DFT-PBEsol predicts that Si<sub>4</sub>C<sub>3</sub>Ge (Amm2) (ε_[010] = +1.6%, uniaxial) has a volume of 13 Å³/atom.

MACE-MPA-0 (machine-learned potential) gives Ba2RuSnO6 (No. 225) a volume of 14 Å³/atom.

Experimentally, unstrained Mg3Sb2 (P-3m1) has a volume of 26.18 Å³/atom (diffraction). DFT-PBEsol gives anti-La2O3-type Mg<sub>3</sub>Sb<sub>2</sub> ((11-20) plane strained biaxially by -1%) a volume of 26 Å³/atom.

PET-MAD-S 1.6 (machine-learned potential) gives RbScTi<sub>2</sub>O<sub>6</sub> (I-42m) (5 GPa) a volume of 11 Å³/atom.

DFT (r2SCAN) gives TaNS (C2/m) a volume of 20 Å³/atom.

PET-MAD-S 1.6 (machine-learned potential) predicts that Th<sub>2</sub>Sn (I4/mcm) has a volume of 30 Å³/atom.

DFT (LDA) predicts that PtCuAl2 (P2/m) (-3% biaxial strain in the (001) plane) has a volume of 13 Å³/atom.

DFT (LDA) gives Sr<sub>2</sub>HfSnO<sub>6</sub> (Fm-3m) a volume of 13 Å³/atom.

DFT-PBEsol predicts that Sc<sub>2</sub>GeSnO<sub>7</sub> (Cm) has a volume of 13 Å³/atom.

As measured, unstrained CsNbF6 (R-3) has a volume of 18.22 Å³/atom (diffraction). MACE-MPA-0 (machine-learned potential) predicts that CsNbF6 (R-3) (-0.5% uniaxial strain along [0001]) (remark: doubtful) has a volume of 21 Å³/atom.

PET-OMat-S (machine-learned potential) predicts that In<sub>3</sub>GaAl<sub>2</sub>Sb<sub>6</sub> (P3m1) ((11-20) plane strained biaxially by -1%) has a volume of 33 Å³/atom.

DFT (r2SCAN) predicts that ordered Hf<sub>0.75</sub>Ti<sub>0.25</sub>O<sub>2</sub> (P2/m) (3 GPa) has a volume of 12 Å³/atom.

PET-OMat-S (machine-learned potential) gives AuInSn (P3m1) (remark: doubtful: it relaxed to a cell whose proportions differ from the given one's by over 8%) a volume of 26 Å³/atom.

PET-MAD-S 1.6 (machine-learned potential) predicts that PbCdTe<sub>2</sub> (P4/mmm) has a volume of 32 Å³/atom.

Measurements on unstrained YRh3B (Pm-3m) find a volume of 14.44 Å³/atom (diffraction). DFT (r2SCAN) gives perovskite-type YRh3B (Pm-3m) (+4.5% biaxial strain in the (110) plane) a volume of 15 Å³/atom.

DFT (r2SCAN) gives cubic double perovskite Sr2CdWO6 (Fm-3m) a volume of 14 Å³/atom.

PET-OMAD-S (machine-learned potential) predicts that WAl4 (Cm) (+0.5% uniaxial strain along [001]) has a volume of 16 Å³/atom.

DFT-PBEsol gives Ti<sub>4</sub>Al<sub>2</sub>CN (P-3m1) a volume of 13 Å³/atom.

DFT-PBE predicts that MgN2 (I4/mmm) has a volume of 10 Å³/atom.

Experiment gives WSi2 (I4/mmm) a volume of 13.48 Å³/atom (diffraction). DFT (r2SCAN) gives hexagonal WSi<sub>2</sub> a volume of 13 Å³/atom.

DFT (r2SCAN) predicts that LuSc<sub>2</sub>AlN<sub>4</sub> (I-4m2) has a volume of 11 Å³/atom.

DFT (LDA) predicts that LaAlH<sub>6</sub> (R-3m) has a volume of 9 Å³/atom.

DFT (r2SCAN) predicts that ordered Sc<sub>0.5</sub>Al<sub>0.5</sub>N (P4/mmm) has a volume of 10 Å³/atom.

DFT-PBEsol gives Ga<sub>2</sub>NAs (P3m1) a volume of 17 Å³/atom.